compound, symmetry, system, theory, result, experiment
carbon dioxide (CO2), "P4_2/mnm, No. 136", at 3 GPa, DD-RSH-CAM, calculated smallest valence-to-conduction band gap at the same k-point 12.70 eV, -
Cs2HfF4Br2, C2/m, -, HSE, calculated smallest valence-to-conduction band gap at the same k-point 5.994 eV, -
CTe2, Pbcn, +1.6% biaxial strain in the (001) plane, HSEsol, calculated smallest valence-to-conduction band gap at the same k-point 1.680 eV; hole effective mass (harmonic mean over directions) 0.516 m0, -
K2NiF4-type calcium orthogermanate, -, -0.75% biaxial strain in the (100) plane, HSE, calculated smallest valence-to-conduction band gap at the same k-point 5.763 eV; median of the energy distribution of optical transitions 11.78 eV; strain energy per atom 1.536 meV per atom; average of the two in-plane principal stresses (tension taken as positive) -2.563 GPa, -
lead tin selenide (Pb4Sn3Se7), "R3m, No. 160", -, HSE, calculated smallest valence-to-conduction band gap at the same k-point 0.289 eV, -
cubic cadmium selenide, "F-43m, No. 216", -, DD-RSH-CAM, calculated smallest valence-to-conduction band gap at the same k-point 1.583 eV, "band gap = 1.7 eV (zincblende, 300 K)"
Ge2Bi2Te5, "Cm, No. 8", -0.8% biaxial strain in the (100) plane, DFT-LDA, calculated smallest valence-to-conduction band gap at the same k-point 0.380 eV, -
Au2AlGaSSe3, "P1, No. 1", on the lattice of Ag2AlGaSSe3, HSE, calculated smallest valence-to-conduction band gap at the same k-point 2.557 eV, -
WMo3Se3Te5, "P3m1, No. 156", +1.5% biaxial strain in the (0001) plane, HSE03, calculated smallest valence-to-conduction band gap at the same k-point 0.866 eV, -
SrNbNO2, "Ima2, No. 46", at 10 GPa, HSE, calculated smallest valence-to-conduction band gap at the same k-point 2.394 eV, "SrNbNO2 (perovskite, I4/mcm) at ambient pressure: band gap = 1.8 eV (powder, UV-vis diffuse reflectance spectroscopy)"
CuInTe2, I-42d, -1.5% uniaxial strain along [001], HSE, calculated smallest valence-to-conduction band gap at the same k-point 1.028 eV; strain energy per atom 0.841 meV per atom; uniaxial stress σ (positive in tension) -0.540 GPa, unstrained CuInTe2 (I-42d): band gap = 0.95 eV
NbCl4, C2/m, -, HSE, calculated smallest valence-to-conduction band gap at the same k-point 2.072 eV, -
Cs2SnCl2At2, "I4/mmm, No. 139", -, HSE12, calculated smallest valence-to-conduction band gap at the same k-point 2.316 eV; hole effective mass (harmonic mean over directions) 0.337 m0, -
AgCuAlInTe4, "I-4, No. 82", -, HSE, calculated smallest valence-to-conduction band gap at the same k-point 1.015 eV, -
SiGe4C3, "I-42m, No. 121", +4.5% biaxial strain in the (100) plane, HSE, calculated smallest valence-to-conduction band gap at the same k-point 0.839 eV; strain energy per atom 47.62 meV per atom; average of the two in-plane principal stresses (tension taken as positive) 11.43 GPa, -
scandium tantalum niobium oxide (Sc4Ta3NbO16), "C2, No. 5", -, HSE, calculated smallest valence-to-conduction band gap at the same k-point 5.015 eV, -